First-principles data

We ran r2SCAN on IrCo₄Ni₂ (R3m) and found that its E_form is 0.05 eV atom⁻¹.
When CuV₂Se₄ (C2/m) is calculated with PET-OMat-S (machine-learned potential), the GH is 28.42 GPa, the modulus of elasticity (Hill average) is 70.09 GPa, the polycrystalline Poisson's ratio ν (Hill average) is 0.233, the aggregate compressional wave velocity VP is 3.619 km/s, the shear sound speed (polycrystalline) is 2.134 km/s and the elastic-constant Debye temperature TD is 267.2 K.
We ran r²SCAN+rVV10 on MnRuBr6 (C2/m) (-0.8% biaxial strain in the (010) plane) and found that its electronic DOS in a window of about ±0.2 eV centered on the Fermi energy is 0.353 states/eV per atom, its spin polarization ratio near the Fermi energy is -12.25 %, its largest atomic spin magnetic moment is 4.396 Bohr magnetons, its strain energy Es is 0.861 meV/atom and its avg. in-plane stress (+ = tension) is -0.546 GPa.
When Nb₃Cr₃C₂N₄ (P3m1) is calculated with WC, the electronic DOS in a window of about ±0.4 eV centered on the Fermi energy is 0.574 states/eV per atom, the spin polarization ratio near the Fermi energy is 31.99 % and the largest atomic spin magnetic moment is 2.489 Bohr magnetons.
We ran PET-OMAD-S (machine-learned potential) on rock-salt SiC (Fm-3m) and found that its E_form is 0.39 eV atom⁻¹. Measurements on SiC (3C, F-43m) find a formation enthalpy of -62.7 kJ/mol (298 K).
When Lu₂RhCuGe₄ (Amm2) (uniaxial strain ε = -2% along [010]) is calculated with r2SCAN, the atomic volume is 18.0 A^3/atom.
When Sb₄GaN₄As (I4̄m2) is calculated with PBEsol (remark: doubtful), the electronic DOS in a window of about ±0.2 eV centered on the Fermi energy is 0.344 states/eV per atom.
We ran PBE0 on Rh2O3(II)-type indium sesquioxide and found that its calculated band gap Eg is 3.18 eV. Measurements on In2O3 (Ia-3) find an optical gap of 3.75 eV (direct, undoped).
When Co₂Cu₅Ni₅ (C2/m) (+1.5% (001) biaxial strain) is calculated with r2SCAN, the maximum distance from Cu to its first-shell neighbors is 2.571 Å and the strain along the (001) plane normal is -1.930 %.
When LiCd2ScTe4 (I-42m) is calculated with mTASK, the calculated band gap Eg is 2.63 eV.
We ran HSE06+D3 on C10H9BrClNO2 (P21) (at 8 GPa) and found that its calculated band gap Eg is 4.56 eV.
We ran r2SCAN on Co₅PdNi₂ (R3m) (at p = 10 GPa) and found that its electronic DOS in a window of about ±0.2 eV centered on the Fermi energy is 0.876 states/eV per atom, its spin polarization ratio near the Fermi energy is -68.78 % and its largest atomic spin magnetic moment is 1.963 Bohr magnetons.
We ran HSE12s on rock salt gallium monophosphide (Fm3̄m) and found that its atomic volume is 16.6 A^3/atom. Experiment gives GaP (F-43m) a volume of 20.24 Å³/atom (diffraction).
We ran HSEsol on CaLaFe₄Ge₄ (P4/mmm) and found that its magnetic moment is 1.15 μB/atom.
We ran PBEsol on ordered Rb₀.₅Li₁.₅S (C2/m) (+2.25% biaxial (100) strain at constant perpendicular cell length) and found that its strain energy Es is 3.104 meV/atom and its avg. in-plane stress (+ = tension) is 1.251 GPa.
We ran PBEsol on La2Mn2Al2C (C2/m) and found that its atomic volume is 18.8 A^3/atom.